HISS predicts that the (11-20) surface of Co3Zn (space group R-3m) (7.5 Å film) (remark: doubtful: the cells may be in different spin or electronic states, so their differences needn't come from the stated change) has a net magnetization of 1.37 Bohr magnetons per atom.
Experiment gives CuFeSb (P4/nmm) a saturation moment per atom of 0.5667 μB (polycrystal, 2 K, SQUID magnetometry). PBEsol gives CuFeSb (space group P4/nmm) a net magnetization of 0.73 Bohr magnetons per atom.